Calculated properties

vdW-DF-C09 gives substitutional lanthanum on the scandium site (LaSc) in lutetium scandate (space group No. 194) (1 out of 6) a theoretical largest energy gap near the Fermi level of 2.966 eV and a theoretical E_LUMO − E_HOMO of 2.966 eV. BLYP predicts that substitutional lead on the zinc site (PbZn) (site 1 of 2) in monoclinic zinc diphosphide (1 out of 16) has a theoretical largest energy gap near the Fermi level of 0.387 eV and a theoretical E_LUMO − E_HOMO of 0.348 eV. Experiment gives undoped ZnP2 (beta, monoclinic, P21/c) a band gap of 1.6 eV (exciton optical spectroscopy). PBEsol gives Fr2AgAuCl6 (space group I4/mmm) a second-order elastic constant C13 of 6.81 GPa, a second-order elastic constant C33 of 29.42 GPa, a second-order elastic constant C44 of 6.96 GPa, an isotropic Poisson ratio (VRH) of 0.275, a longitudinal acoustic velocity (polycrystalline average) of 2.311 km s⁻¹ and an isotropic aggregate VS of 1.287 km s⁻¹. HSE06+D3(BJ) predicts that TaW2MoSe8 (space group No. 8) has an electronic DOS in a window of about ±0.4 eV centered on the Fermi energy of 0.189 states/eV per atom. PET-OMat-S (machine-learned potential) predicts that PdAl4Si (space group R-3m) has an average volume per atom of 17.8 Å³ per atom. HSEsol gives substitutional silicon on the germanium site (SiGe) in Ca3PdIn3Ge2 (space group No. 157) (1 out of 6) (remark: doubtful: the k-mesh, or the interpolation on it, may be too coarse) an electronic DOS in a window of about ±0.4 eV centered on the Fermi energy of 0.245 states/eV per atom. r2SCAN0 gives BaMgAg2V2O8 (space group No. 147) a theoretical largest energy gap near the Fermi level of 5.543 eV and a theoretical E_LUMO − E_HOMO of 5.543 eV. PBEsol predicts that HfNb2Pd15Si3 (space group No. 65) has an E_form of -0.64 eV/atom. PET-OMAD-S (machine-learned potential) predicts that substitutional bismuth on the selenium site (BiSe) (site 1 of 2) in Pb7S2Se3Te2 (space group No. 2) (1 out of 6) has a substitutional energy of 1.63 eV. r2SCAN+SOC predicts that the (100) face of NbWMo4 (space group No. 35) (film 7.9 angstroms in thickness) (remark: doubtful: it includes the strain energy of another functional's geometry) has a surface energy σ of 3.48 J/m². BEEF-vdW gives Zr substituting for Ti in Ti2Ga (space group I4/mmm) (1 in 18) an electronic DOS in a window of about ±0.4 eV centered on the Fermi energy of 0.857 states/eV per atom. PBEsol predicts that a (001) film of FeCoNi (about 11 Å thick (on the ordered crystal's own axes), with Mn for the outermost Fe) has a mean nearest-neighbour distance of 2.396 Å, a height difference Δz between the highest and lowest atoms of 10.05 Å and a shortest interatomic distance between a substituted site and the remainder of the film of 2.443 Å. PBEsol+D3(BJ) predicts that a neutral boron vacancy (VB) in wurtzite boron phosphide (supercell of 36 atoms) (remark: doubtful: the moment doesn't fit the electron count, so bands are partly filled on this k-mesh) has a theoretical largest energy gap near the Fermi level of 0.473 eV and a theoretical E_LUMO − E_HOMO of 0.000 eV. As measured, undoped BP (phase not stated) has a band gap of 2.1 eV (approximate value). PBEsol predicts that a neutral germanium-on-manganese antisite (GeMn) (site 1 of 3) in ordered Mn2FeGe0.5Si0.5 (space group No. 115) (32 atoms per supercell, pure elements as reference) (remark: doubtful) has a ΔEf of 0.48 eV. r2SCAN+SOC predicts that substitutional cadmium on the gallium site (CdGa) in AgCu2GaS4 (space group No. 31) (1 out of 4) has an electronic DOS in a window of about ±0.4 eV centered on the Fermi energy of 0.666 states/eV per atom. rVV10 gives the (100) face of NpNi2Ge2 (space group No. 139) (film 6.0 angstroms in thickness) (remark: not the ground state) a work function φ of 4.22 eV. r2SCAN predicts that Ba5SnS6 (space group No. 12) (remark: doubtful) has an electron effective mass m* of 0.47 m₀. r2SCAN+SOC predicts that ZrNi2Al5 (space group I4/mmm) has an electronic DOS in a window of about ±0.4 eV centered on the Fermi energy of 0.301 states/eV per atom. PBEsol predicts that Hg2SiS4 (space group No. 121) has an average volume per atom of 24.1 Å³ per atom. HSE06 predicts that Cd substituting for Ag (site 2 of 2) in LiAg2SbSe4 (space group I-4) (1 in 8) has a theoretical E_LUMO − E_HOMO of 0.000 eV. GAM gives substitutional lithium on the germanium site (LiGe) in orthorhombic copper germanium selenide (space group No. 44) (1 out of 5) (remark: doubtful: it includes the strain energy of another functional's geometry) a substitutional energy of -0.36 eV. r2SCAN gives substitutional aluminum on the lead site (AlPb) (next to 2 S and 4 Se) in Pb7S2Se2Te3 (space group No. 2) (1 out of 14) a ⟨dNN⟩ (dopant site, 6-fold coordination) of 2.860 Å and a volumetric strain based on volume per atom of 0.437 %. r2SCAN gives ordered Ta1.5Nb1.5Mo (space group No. 166) an isotropic aggregate VS of 1.773 km s⁻¹ and a Debye temperature (elastic) of 231.4 K. MS2 predicts that Sr3Ca3As4P2 (space group No. 189) has a theoretical band gap of 0.48 eV. r2SCAN gives substitutional hafnium on the yttrium site (HfY) (8-fold site) in Y10Ga3As3 (space group No. 189) (5% Hf doping) an electronic DOS in a window of about ±0.4 eV centered on the Fermi energy of 0.629 states/eV per atom. PBEsol predicts that the (100) face of HfTi2Al2 (space group No. 127) (film 11.1 angstroms in thickness) has a surface energy σ of 2.14 J/m². BLYP gives the (11-20) surface of SrPdP (space group P63/mmc) (4.1 Å film) (remark: doubtful: it includes the strain energy of another functional's geometry) a surface energy σ of 0.70 J/m². r2SCAN predicts that SrCuMnGe2 (space group No. 119) (remark: doubtful: it includes the strain energy of another functional's geometry) has an E_form of -0.44 eV/atom. rMS-RPBEl gives Mg2LaZn4 (space group No. 139) an electronic DOS in a window of about ±0.4 eV centered on the Fermi energy of 0.463 states/eV per atom. OFR2 gives CdI2-type hafnium ditelluride an electronic DOS in a window of about ±0.4 eV centered on the Fermi energy of 0.226 states/eV per atom. OFR2 predicts that substitutional tin on the aluminum site (SnAl) in Y3AlN (space group No. 221) (1 out of 8) (remark: doubtful: it includes the strain energy of another functional's geometry) has a substitutional energy of -0.89 eV. PBEsol+D3 predicts that the (010) surface of LaBiO2Se (space group P21/m) (6.1 Å film) (remark: doubtful: it includes the strain energy of another functional's geometry) has a surface energy σ of 1.00 J/m².